DFT (PBEsol) predicts that tetragonal Hf4CN2 (I-4m2) (-0.8% biaxial strain parallel to (100)) has a lattice parameter c of 9.032 Å, a mass per unit volume of 13.62 g/cm3, a mean nearest-neighbour (NN) spacing of 2.207 Å, a minimum first-shell distance around N of 2.159 Å, a distance from N to its farthest first-shell neighbor of 2.275 Å and an out-of-plane strain normal to (100) of 0.728 %.
r²SCAN+D3(BJ) predicts that S (P3221) (remark: doubtful) has a lattice parameter c of 4.357 Å.
DFT (PBE) gives AgCu2AuSn2 (I4mm) (-1% biaxial strain in the (100) plane) a lattice parameter c of 12.69 Å, a mass per unit volume of 9.900 g/cm3, a mean nearest-neighbour (NN) spacing of 2.706 Å, a minimum first-shell distance around Cu of 2.658 Å, a distance from Cu to its farthest first-shell neighbor of 2.974 Å and an out-of-plane strain normal to (100) of 1.050 %.
r2SCAN meta-GGA predicts that defect chalcopyrite mercury gallium selenide (I-4) (-1% biaxial strain parallel to (110)) has a lattice parameter c of 10.74 Å, a mass per unit volume of 6.026 g/cm3, a mean nearest-neighbour (NN) spacing of 2.453 Å, a minimum first-shell distance around Ga of 2.414 Å, a distance from Ga to its farthest first-shell neighbor of 2.422 Å and an out-of-plane strain normal to (110) of 0.690 %. Measurements on unstrained HgGa2Se4 (I-4) find a density of 6.1 g/cm³ (direct experimental density, not x-ray). Measurements on unstrained HgGa2Se4 (defect chalcopyrite, I-4) find a = 5.715, c = 10.78 Å (298 K).
DFT (PBE) gives CdZnS2 (P-4m2) (-3% uniaxial strain along [100]) a lattice parameter c of 5.855 Å, a mass per unit volume of 4.424 g/cm3, a mean nearest-neighbour (NN) spacing of 2.411 Å, a minimum first-shell distance around Zn of 2.361 Å, a distance from Zn to its farthest first-shell neighbor of 2.377 Å and an average transverse strain of 0.923 %.
rev-vdW-DF2 gives hexagonal boron antimonide (P63/mmc) (remark: doubtful) a lattice parameter c of 7.729 Å.
DFT (PBEsol) gives Sr2H2ClBr (P4mm) (-1.6% uniaxial strain along [100]) a lattice parameter c of 7.144 Å, a mass per unit volume of 4.081 g/cm3, a mean nearest-neighbour (NN) spacing of 2.665 Å, a minimum first-shell distance around H of 2.438 Å and a distance from H to its farthest first-shell neighbor of 2.493 Å.
DFT (PBE) predicts that Mg2AsBr (R-3m) (-0.5% biaxial strain in the (10-10) plane) has a lattice parameter c of 19.63 Å, a mass per unit volume of 3.636 g/cm3, a mean nearest-neighbour (NN) spacing of 2.750 Å, a minimum first-shell distance around As of 2.644 Å, a distance from As to its farthest first-shell neighbor of 2.648 Å and an out-of-plane strain normal to (10-10) of 0.537 %.
DFT (PBE) gives tetragonal CsSn4As3 (P4/mmm) (remark: doubtful) a lattice parameter c of 11.03 Å.
r2SCAN meta-GGA gives rhombohedral In6WO12 (R-3) (+1% [11-20] uniaxial strain) a lattice parameter c of 8.950 Å, a mass per unit volume of 7.481 g/cm3, a mean nearest-neighbour (NN) spacing of 2.027 Å, a minimum first-shell distance around In of 2.077 Å, a distance from In to its farthest first-shell neighbor of 2.313 Å and an average transverse strain of -0.332 %. Experiment gives unstrained In6WO12 (R-3) a = 9.472, c = 8.939 Å (diffraction).
DFT (PBEsol) gives CuCl (I41/amd) (+2.4% uniaxial strain along [100]) a lattice parameter c of 8.702 Å, a mass per unit volume of 4.029 g/cm3, a mean nearest-neighbour (NN) spacing of 2.124 Å, a minimum first-shell distance around Cu of 2.123 Å, a distance from Cu to its farthest first-shell neighbor of 2.125 Å and an average transverse strain of -0.713 %. Experiment gives unstrained CuCl (F-43m) a density of 4.19 g/cm³.
DFT (PBEsol) predicts that tetragonal BST50 (I4mm) (-1% biaxial strain parallel to (100)) has a lattice parameter c of 7.885 Å, a mass per unit volume of 5.693 g/cm3, a mean nearest-neighbour (NN) spacing of 2.088 Å, a minimum first-shell distance around Ti of 1.885 Å, a distance from Ti to its farthest first-shell neighbor of 2.058 Å and an out-of-plane strain normal to (100) of 0.571 %.
r2SCAN meta-GGA predicts that hexagonal ZrScInC (P-6m2) (-1% biaxial strain parallel to (10-10)) has a lattice parameter c of 14.96 Å, a mass per unit volume of 5.998 g/cm3, a mean nearest-neighbour (NN) spacing of 2.502 Å, a minimum first-shell distance around Sc of 2.324 Å, a distance from Sc to its farthest first-shell neighbor of 2.345 Å and an out-of-plane strain normal to (10-10) of 0.508 %.
DFT (PBEsol) predicts that tetragonal Ba2ZnN2 (I4/mmm) (-1% biaxial strain parallel to (100)) has a lattice parameter c of 12.69 Å, a mass per unit volume of 5.678 g/cm3, a mean nearest-neighbour (NN) spacing of 2.116 Å, a minimum first-shell distance around Ba of 2.565 Å, a distance from Ba to its farthest first-shell neighbor of 2.917 Å and an out-of-plane strain normal to (100) of 0.812 %. As measured, unstrained Ba2ZnN2 (I4/mmm) has a = 4.152, c = 13.055 Å (diffraction).
DFT (PBEsol) predicts that rhombohedral CsGa7 (R-3m) (-3% [1-100] uniaxial strain) has a lattice parameter c of 28.93 Å, a mass per unit volume of 5.691 g/cm3, a mean nearest-neighbour (NN) spacing of 2.701 Å, a minimum first-shell distance around Ga of 2.531 Å, a distance from Ga to its farthest first-shell neighbor of 2.853 Å and an average transverse strain of 0.806 %. As measured, unstrained CsGa7 (R-3m) has a = 6.62, c = 29.045 Å (diffraction).
DFT (PBE) predicts that wurtzite MgTe (P63mc) (+1.5% biaxial strain in the (10-10) plane) has a lattice parameter c of 7.611 Å, a mass per unit volume of 3.605 g/cm3, a mean nearest-neighbour (NN) spacing of 2.821 Å, a minimum first-shell distance around Te of 2.821 Å, a distance from Te to its farthest first-shell neighbor of 2.845 Å and an out-of-plane strain normal to (10-10) of -1.449 %. Measurements on unstrained MgTe (wurtzite, P63mc) find a = 4.53, c = 7.35 Å and a density of 3.86 g/cm³ (calculated density).
DFT (PBE) predicts that Sc2Ag5Al (R-3m) (-2% uniaxial strain along [11-20]) has a lattice parameter c of 23.09 Å, a mass per unit volume of 7.426 g/cm3, a mean nearest-neighbour (NN) spacing of 2.834 Å, a minimum first-shell distance around Sc of 2.838 Å, a distance from Sc to its farthest first-shell neighbor of 3.443 Å and an average transverse strain of 0.922 %.
DFT (PBE) predicts that tetragonal VW4Si10 (I4/mmm) (-1% biaxial strain parallel to (100)) has a lattice parameter c of 38.90 Å, a mass per unit volume of 8.857 g/cm3, a mean nearest-neighbour (NN) spacing of 2.566 Å, a minimum first-shell distance around Si of 2.462 Å, a distance from Si to its farthest first-shell neighbor of 2.640 Å and an out-of-plane strain normal to (100) of 0.701 %.
r2SCAN meta-GGA predicts that rhombohedral GaB4N5 (R3m) (+1% biaxial strain parallel to (10-10)) has a lattice parameter c of 33.61 Å, a mass per unit volume of 4.319 g/cm3, a mean nearest-neighbour (NN) spacing of 1.579 Å, a minimum first-shell distance around N of 1.518 Å, a distance from N to its farthest first-shell neighbor of 1.652 Å and an out-of-plane strain normal to (10-10) of -0.367 %.
DFT (PBE) predicts that Ti3W3Al2C4 (P-3m1) (-0.75% biaxial strain in the (10-10) plane) has a lattice parameter c of 18.60 Å, a mass per unit volume of 8.996 g/cm3, a mean nearest-neighbour (NN) spacing of 2.223 Å, a minimum first-shell distance around Al of 2.777 Å, a distance from Al to its farthest first-shell neighbor of 3.032 Å and an out-of-plane strain normal to (10-10) of 0.468 %.
DFT (PBE) gives tetragonal Mg2Mn2N (P4/mmm) (+0.5% [100] uniaxial strain) (remark: not the ground state) a lattice parameter c of 3.654 Å, a mass per unit volume of 4.132 g/cm3, a mean nearest-neighbour (NN) spacing of 2.170 Å, a minimum first-shell distance around Mn of 1.827 Å and a distance from Mn to its farthest first-shell neighbor of 3.080 Å.
DFT (PBE) gives YSi2TaO8 (I-4m2) (+1% uniaxial strain along [100]) a lattice parameter c of 5.971 Å, a mass per unit volume of 5.527 g/cm3, a mean nearest-neighbour (NN) spacing of 1.733 Å, a minimum first-shell distance around Ta of 2.112 Å, a distance from Ta to its farthest first-shell neighbor of 2.183 Å and an average transverse strain of -0.153 %.
DFT (PBEsol) gives tetragonal W2CoNi (P4/mmm) (remark: not the ground state; doubtful) a lattice parameter c of 5.220 Å.
r2SCAN meta-GGA predicts that tetragonal Mg2GaVP4 (I-4) (+1% biaxial strain parallel to (100)) has a lattice parameter c of 10.85 Å, a mass per unit volume of 2.741 g/cm3, a mean nearest-neighbour (NN) spacing of 2.352 Å, a minimum first-shell distance around Mg of 2.562 Å, a distance from Mg to its farthest first-shell neighbor of 2.572 Å and an out-of-plane strain normal to (100) of -1.263 %.